Calculated properties

| Crystal | Space group | Case | experiment | Functional | Remark | Result |
|---|---|---|---|---|---|---|
| LaYRh2In4 | #12 | pressurized to 3 GPa | - | r²SCAN | - | unit-cell parameter a 10.01 Å; lattice constant b 4.435 Å; lattice constant c 15.70 Å; crystal density 8.510 g/cm3; average nearest-neighbor distance ⟨d_NN⟩ 2.738 Å; distance from rhodium to the closest atom in its first coordination shell 2.690 Å |
| CrCoPd6 | #123 | - | - | r²SCAN | not the ground state | cell volume per atom 14.5 Å³ per atom |
| Hf3B4 | #71 | pressurized to 15 GPa | - | v2-sregTM | doubtful: the average over energy may be far from the value at the Fermi level itself, and can even change the other way | N(E) within ~0.2 eV of E_F 0.362 states/eV per atom |
| OsP4 (osmium tetraphosphide) | #20 | - | - | MACE-MPA-0 (machine-learned potential) | - | E_form -0.39 eV per atom |
| MoPt3Si5 | #156 | - | - | r²SCAN | - | unit-cell parameter a 3.952 Å; lattice constant c 10.81 Å; crystal density 9.328 g/cm3; average nearest-neighbor distance ⟨d_NN⟩ 2.463 Å |
| C10H12N2O8S2 | #2 | - | volume = 10.53 Å³/atom (diffraction) | HSE06+D3(BJ) | - | cell volume per atom 10.4 Å³ per atom |
| Co7Al | Fm-3m | +2.25% biaxial strain in the (001) plane, other dimensions held | - | AM05 | - | magnetization M 1.18 μB/atom |
| σ-Ta2Al | #136 | (110) plane strained biaxially by +2.4% | unstrained Ta2Al (P42/mnm): band gap = 0 eV (metallic, no gap) | GGA-PBEsol | - | calculated band gap E_g 0.00 eV |
| Al4Si3GeO14 | R-3m | on the lattice of Sc4Si3GeO14 | - | evGW@r2SCAN | - | calculated lowest direct band-gap energy E_dir 5.551 eV; 50th-percentile optical transition energy 13.90 eV |
| Ge2Sn2TeSSe2 | Cm | at 2 GPa | - | r2SCAN+rVV10 | - | unit-cell parameter a 14.09 Å; lattice constant b 4.040 Å; lattice constant c 8.631 Å; crystal density 5.938 g/cm3; average nearest-neighbor distance ⟨d_NN⟩ 2.594 Å; distance from tin to the closest atom in its first coordination shell 2.593 Å |
| Ca3In2O6 | #139 | - | - | HSE06 | - | calculated lowest direct band-gap energy E_dir 3.482 eV; directionally averaged hole effective mass (harmonic mean) 0.843 m₀ |
| Ba3ScFe2O9 | #164 | - | - | HSE06 | - | largest single-site spin moment (m_max) 3.464 Bohr magnetons |
| Rh2Mg2Sn | #164 | - | - | HSE06 | - | E_form -0.58 eV per atom |
| CsTaAs2O8 | #12 | (010) plane strained biaxially by +0.5% | - | r²SCAN | - | strain energy -0.026 meV per atom; direction-averaged in-plane stress σ_ip (positive for tension) 0.210 GPa |
| YRh2B2C | I4/mmm | at 20 GPa | - | r²SCAN | - | lowest Γ-point phonon frequency excluding acoustic modes (imaginary reported as negative) 121.2 1/cm |
| Ru2NiSn | #123 | - | - | HSE06 | doubtful: it includes the strain energy of another functional's geometry | E_form 0.06 eV per atom |
| Ta4VW | P4mm | - | - | r²SCAN | - | crystal density 15.69 g/cm3; average nearest-neighbor distance ⟨d_NN⟩ 2.772 Å |
| CaCoNiSn2 | #119 | - | - | LDA | - | bulk modulus B 88 GPa |
| C6Al2Cl10N2S4 | P-1 | +2% uniaxial strain along [001], other dimensions held | - | rVV10 | - | calculated band gap E_g 0.77 eV |
| HfRhGa | #189 | - | - | HSE06 | - | calculated band gap E_g 0.00 eV |
| In6P4AsSb | P3m1 | at 3 GPa | - | r²SCAN | - | unit-cell parameter a 4.197 Å; lattice constant c 20.82 Å; crystal density 5.278 g/cm3; average nearest-neighbor distance ⟨d_NN⟩ 2.559 Å; distance from indium to the closest atom in its first coordination shell 2.530 Å; distance from indium to the furthest atom in its first coordination sphere 2.784 Å |
| Hf2Sn2S5Se3 | #6 | - | - | HSE06+D3 | - | average nearest-neighbor distance at the 6-coordinate Sn site 2.616 Å |
| IrAlO4 | #47 | ordering with Pmmm symmetry, 50% of pairs unlike | - | MACE-MPA-0 (machine-learned potential) | - | polycrystalline transverse sound velocity 3.253 km s⁻¹; θ_D^el 499.4 K |
| VNi7 | #225 | (001) plane strained biaxially by +3% | - | MEAM (force field) | - | strain energy 17.33 meV per atom; direction-averaged in-plane stress σ_ip (positive for tension) 8.383 GPa |